{"formula": "Y2Ni17 intermetallic", "sg": "C2/m, monoclinic", "xc": "DFT (PBE)", "net magnetic moment μ [Bohr magnetons per atom]": 0.37, "measured": "Y2Ni17 (P63/mmc): saturation moment per atom 0.259 μB"}
{"formula": "Ca2SbF4", "sg": "P-3m1, trigonal", "case": "compare: mixture", "xc": "RPBE", "RPBE equilibrium volume [Å³ per atom]": 21.02, "RPBE formation energy [eV atom⁻¹]": -3.226}
{"formula": "bismuth copper selenide (BiCuSe2)", "sg": "Pnma, orthorhombic", "xc": "r2SCAN+D4", "volume [Å³ per atom]": 24.7}
{"formula": "yttrium manganese cobalt silicide (Y3Mn2CoSi3)", "sg": "P4/nmm, tetragonal", "xc": "r2SCAN meta-GGA", "crystal density [g/cm³]": 5.14, "cohesive energy (E_coh) [eV atom⁻¹]": 4.85, "density of states at the Fermi energy [per eV per atom]": 0.45}
{"formula": "HeK2SiF6", "sg": "Fm-3m, cubic", "xc": "r2SCAN+rVV10", "volume [Å³ per atom]": 13.3}
{"formula": "calcium lead iridium oxide (CaPb2IrO6)", "sg": "P21/c, monoclinic", "xc": "r2SCAN meta-GGA", "largest local moment [Bohr magnetons]": 0.93, "magnetisation μ0M [T]": 0.00, "unsigned degree of spin polarisation at EF [%]": 0.0, "min(E_non-FM) − EFM [meV per magnetic atom]": -134.4}
{"formula": "Nb4MoOs3 intermetallic", "sg": "Im-3m, cubic", "xc": "DFT (PBE)", "calculated energy band gap [eV]": 0.00}
{"formula": "Mn3Ni4Al", "sg": "P4/mmm", "xc": "r2SCAN meta-GGA", "G-modulus [GPa]": 73, "Young's modulus [GPa]": 190}
{"formula": "cobalt titanium oxide (Co3TiO5)", "sg": "C2, monoclinic", "xc": "r2SCAN+U", "largest local moment [Bohr magnetons]": 2.62, "magnetisation μ0M [T]": 0.75, "min(E_non-FM) − EFM [meV per magnetic atom]": -19}
{"formula": "TlTaN2Br6", "sg": "Cm, monoclinic", "xc": "r2SCAN+rVV10", "ΔEf [eV atom⁻¹]": -0.84}
{"formula": "NbTeSe", "sg": "Pmma", "xc": "r2SCAN+D4", "remark": "the magnetic order is undecided", "net magnetic moment μ [Bohr magnetons per atom]": 0.06}
{"formula": "yttrium orthoaluminate", "sg": "R-3c, rhombohedral", "xc": "PET-MAD, harmonic (on a structure that the potential relaxed and DFT didn't)", "lowest Γ-point optical phonon frequency from a machine-learned potential (negative if imaginary) [cm-1]": 49, "highest zone-centre mode wavenumber from an ML force field neglecting LO/TO splitting [cm-1]": 775, "phonon ω_min over cell-doubling q (ML potential, < 0 if imaginary) [cm-1]": 46, "largest imaginary phonon frequency from a machine-learning potential (given as negative, 0 if none) [cm-1]": 0, "highest phonon frequency from a machine-learned interatomic potential [cm-1]": 822, "MLIP-predicted mean phonon wavenumber [cm-1]": 396}
{"formula": "2H-tantalum(IV) sulfide", "xc": "r2SCAN+D4", "volume [Å³ per atom]": 20.0, "measured": "volume 19.18 Å³/atom (diffraction)"}
{"formula": "vanadium molybdenum oxide (V2MoO8)", "sg": "P21/m, monoclinic", "xc": "r2SCAN+rVV10", "ΔEf [eV atom⁻¹]": -2.33}
{"formula": "lithium zinc aluminum antimonide (LiZnAl4Sb5)", "sg": "I-4, tetragonal", "xc": "HSE06 hybrid DFT", "calculated smallest direct gap [eV]": 2.01}
{"formula": "sodium chromium oxide (Na3Cr4O12)", "sg": "P1, triclinic", "xc": "r2SCAN+U", "volume [Å³ per atom]": 14.4}
{"formula": "Li5Mn4O10", "sg": "C2", "xc": "r2SCAN+U", "net magnetic moment μ [Bohr magnetons per atom]": 0.00}
{"formula": "MnPb8O", "sg": "P4/nmm", "xc": "r2SCAN meta-GGA", "crystal density [g/cm³]": 10.28, "energy relative to competing phases [meV/atom]": 101, "cohesive energy (E_coh) [eV atom⁻¹]": 3.14, "density of states at the Fermi energy [per eV per atom]": 0.50}
{"formula": "lutetium copper sulfide (LuCu5S4)", "sg": "P2/m, monoclinic", "xc": "HSE06 hybrid DFT", "calculated energy band gap [eV]": 2.24}
{"formula": "Li2MgSn intermetallic", "sg": "Fm-3m, cubic", "xc": "DFT (PBE)", "volume [Å³ per atom]": 18.7}
{"formula": "Bi2O2IBr", "sg": "P4/nmm", "xc": "HSE06+D3", "energy relative to competing phases [meV/atom]": 1}
{"formula": "MgSiSe3", "sg": "I-42d, tetragonal", "xc": "r2SCAN+rVV10", "calculated energy band gap [eV]": 2.99}
{"formula": "CsSi2BO6", "sg": "Cc", "xc": "r2SCAN meta-GGA", "crystal density [g/cm³]": 3.07, "energy relative to competing phases [meV/atom]": 78, "cohesive energy (E_coh) [eV atom⁻¹]": 6.10}
{"formula": "HfRe2 intermetallic", "sg": "Fd-3m, cubic", "xc": "r2SCAN meta-GGA", "volume [Å³ per atom]": 17.1}
{"formula": "CsLi2Mn3Sn3 intermetallic", "sg": "Cmmm, orthorhombic", "xc": "r2SCAN meta-GGA", "ΔEf [eV atom⁻¹]": 0.42}
{"formula": "NiFeOF3", "sg": "P21, monoclinic", "case": "transition: Néel", "xc": "r2SCAN+U fit to orders, Monte Carlo", "antiferromagnetic ordering temperature T_N by total-energy mapping [K]": 197}
{"formula": "KMnSn intermetallic", "sg": "P4/nmm, tetragonal", "xc": "DFT (PBE)", "volume [Å³ per atom]": 30.6}
{"formula": "CoPd3 intermetallic", "sg": "Pm-3m, cubic", "xc": "DFT (PBE)", "crystal density [g/cm³]": 10.88, "cohesive energy (E_coh) [eV atom⁻¹]": 3.99, "density of states at the Fermi energy [per eV per atom]": 1.61}
{"formula": "CsMn2AsPo", "sg": "Cmcm", "xc": "r2SCAN+rVV10", "calculated smallest direct gap [eV]": 1.33}
{"formula": "Sm2Au2Cd intermetallic", "sg": "P4/mbm, tetragonal", "xc": "r2SCAN meta-GGA", "remark": "4f levels left out", "calculated energy band gap [eV]": 0.00}
{"formula": "cerium iridium boride (CeIr3B2)", "sg": "P6/mmm, hexagonal", "xc": "DFT (PBE)", "net magnetic moment μ [Bohr magnetons per atom]": 0.09}
{"formula": "BeVO2(AsO4)", "sg": "P1, triclinic", "xc": "G₀W₀@r2SCAN", "calculated minimum direct gap minus fundamental gap from G0W0, excluding exciton binding [eV]": 0.00}